{"compound": "tetragonal Rb2MnBr4", "space_group": "I4/mmm", "system": "Ba-for-Rb substitution (BaRb), 1/8 substitution", "method": "DFT-PBEsol", "calculated widest gap near the Fermi level [eV]": 2.016, "calculated gap between filled and empty levels [eV]": 0.000}
{"compound": "alpha-cristobalite SiO2", "system": "Pd-for-Si substitution (PdSi), 1/8 substitution", "method": "rVV10", "remark": "doubtful", "calculated widest gap near the Fermi level [eV]": 2.070, "experiment": "undoped SiO2 (quartz, P3121): band gap = 9.0 eV (approximate)"}
{"compound": "Sb4Te3", "space_group": "R-3m", "system": "S substituting for Te (3-fold site), 3.7% S", "method": "B3LYP", "remark": "doubtful", "calculated widest gap near the Fermi level [eV]": 0.654, "calculated gap between filled and empty levels [eV]": 0.654}
{"compound": "tetragonal MgBeSn2P4", "space_group": "I-4", "method": "hybrid DFT (HSE06)", "calculated widest gap near the Fermi level [eV]": 1.928, "calculated gap between filled and empty levels [eV]": 1.928}
{"compound": "chalcopyrite AgGaS2", "space_group": "I-42d", "system": "Au-for-Ag substitution (AuAg), 1/8 substitution", "method": "DD-RSH-CAM", "calculated widest gap near the Fermi level [eV]": 2.408, "calculated gap between filled and empty levels [eV]": 2.408, "experiment": "undoped AgGaS2 (I-42d): band gap = 2.7 eV (300 K, thermal gap)"}
{"compound": "monoclinic MgZn5S5Se", "space_group": "Cm", "method": "hybrid DFT (HSE06)", "calculated widest gap near the Fermi level [eV]": 3.101, "calculated gap between filled and empty levels [eV]": 3.101}
{"compound": "OsBr4", "space_group": "Cmmm", "method": "hybrid DFT (HSE06)", "calculated widest gap near the Fermi level [eV]": 1.590, "calculated gap between filled and empty levels [eV]": 1.590, "largest spin moment on one atom [μB]": 1.474}
{"compound": "monoclinic Cu2SiS3", "space_group": "Cm", "system": "Se-for-S substitution (SeS) (next to 3 Cu and 1 Si), 1/18 substitution", "method": "hybrid DFT (HSE06)", "calculated widest gap near the Fermi level [eV]": 2.354, "calculated gap between filled and empty levels [eV]": 2.354, "experiment": "undoped Cu2SiS3 (Cc): band gap = 2.56 eV (powder)"}
{"compound": "trigonal Mg3Cd3S2Se4", "space_group": "P3m1", "system": "Hg-for-Cd substitution (HgCd) (next to 3 S and 1 Se), 1/12 substitution", "method": "DD-r²SCANH", "calculated widest gap near the Fermi level [eV]": 2.527, "calculated gap between filled and empty levels [eV]": 2.527}
{"compound": "wurtz-stannite Ag2CdSiS4", "system": "Ga-for-Cd substitution (GaCd), 1/4 substitution", "method": "DFT (r2SCAN)", "calculated widest gap near the Fermi level [eV]": 0.773, "calculated gap between filled and empty levels [eV]": 0.051, "experiment": "undoped Ag2CdSiS4 (Pmn21): band gap = 2.56 eV (powder, diffuse reflectance)"}
{"compound": "monoclinic ordered AlTeCl0.5I0.5", "space_group": "Cm", "system": "neutral Cl monovacancy (VCl), 36-atom simulation cell", "method": "MS0", "calculated widest gap near the Fermi level [eV]": 1.361, "calculated gap between filled and empty levels [eV]": 1.361}
{"compound": "cubic ordered Mg0.75Cd0.25Se", "space_group": "P-43m", "system": "neutral Cd monovacancy (VCd), 32-atom simulation cell", "method": "hybrid DFT (HSE06)", "calculated widest gap near the Fermi level [eV]": 2.406, "calculated gap between filled and empty levels [eV]": 0.000, "net spin moment of the cell [μB]": 2, "largest spin moment on one atom [μB]": 0.301}
{"compound": "GeSe2", "space_group": "I-42d", "system": "W substituting for Ge, 1 in 10", "method": "hybrid DFT (HSE06)", "calculated widest gap near the Fermi level [eV]": 1.273, "calculated gap between filled and empty levels [eV]": 1.273, "experiment": "undoped GeSe2 (amorphous): optical gap = 2.18 eV (298 K, Tauc gap)"}
{"compound": "triclinic ordered Cd0.8Hg0.2S0.4Se0.6", "space_group": "P1", "system": "neutral interstitial Hg (Hg_i), 30-atom simulation cell", "method": "v2-sregTM", "calculated widest gap near the Fermi level [eV]": 0.519, "calculated gap between filled and empty levels [eV]": 0.519}
{"compound": "Cd8P15Te", "space_group": "P1", "method": "DFT (r2SCAN)", "calculated widest gap near the Fermi level [eV]": 1.097, "calculated gap between filled and empty levels [eV]": 0.000}
{"compound": "rhombohedral LiScTi2O6", "space_group": "R3", "system": "Bi-for-Ti substitution (BiTi) (6-fold site), 1/8 substitution", "method": "HISS", "calculated widest gap near the Fermi level [eV]": 2.154, "calculated gap between filled and empty levels [eV]": 1.250, "net spin moment of the cell [μB]": 1, "largest spin moment on one atom [μB]": 0.185}
{"compound": "Li3NbO4", "space_group": "I-43m", "method": "DFT (LDA)", "calculated widest gap near the Fermi level [eV]": 4.061, "calculated gap between filled and empty levels [eV]": 4.061}
{"compound": "monoclinic MgCd2Zn4S7", "space_group": "Cm", "system": "neutral Cd monovacancy (VCd) (site 1 of 2), 28-atom simulation cell", "method": "r²SCAN+D3(BJ)", "remark": "doubtful: the moment doesn't fit the electron count, so bands are partly filled on this k-mesh", "calculated widest gap near the Fermi level [eV]": 2.043, "calculated gap between filled and empty levels [eV]": 0.000}
{"compound": "rock-salt ZnO", "system": "Pt-for-Zn substitution (PtZn), 1/27 substitution", "method": "hybrid DFT (HSE06)", "calculated widest gap near the Fermi level [eV]": 1.477, "calculated gap between filled and empty levels [eV]": 1.477, "experiment": "undoped ZnO (P63mc): band gap = 3.28 eV (powder, 300 K, photoluminescence)"}
{"compound": "trigonal ordered InTe0.125S0.25Se0.625", "space_group": "P3m1", "method": "HISS+SOC", "calculated widest gap near the Fermi level [eV]": 0.866, "calculated gap between filled and empty levels [eV]": 0.866}
{"compound": "Ga4Al3P3As4", "space_group": "R3m", "method": "r²SCAN+rVV10", "calculated widest gap near the Fermi level [eV]": 1.570, "calculated gap between filled and empty levels [eV]": 1.570}
{"compound": "monoclinic Be2Hg5Te7", "space_group": "Cm", "system": "neutral Te monovacancy (VTe) (site 1 of 7), 42-atom simulation cell", "method": "hybrid DFT (HSE06)", "calculated widest gap near the Fermi level [eV]": 0.526, "calculated gap between filled and empty levels [eV]": 0.526}
{"compound": "MgCd5STe5", "space_group": "P3m1", "system": "neutral Cd vacancy (site 2 of 5), 36-atom cell", "method": "hybrid DFT (HSE06)", "calculated widest gap near the Fermi level [eV]": 1.159, "calculated gap between filled and empty levels [eV]": 0.000, "largest spin moment on one atom [μB]": 0.069}
{"compound": "matlockite-type CaHCl", "system": "neutral H monovacancy (VH), 48-atom simulation cell", "method": "DD-r²SCANH", "calculated widest gap near the Fermi level [eV]": 3.305, "calculated gap between filled and empty levels [eV]": 2.921, "net spin moment of the cell [μB]": 1, "largest spin moment on one atom [μB]": 0.042}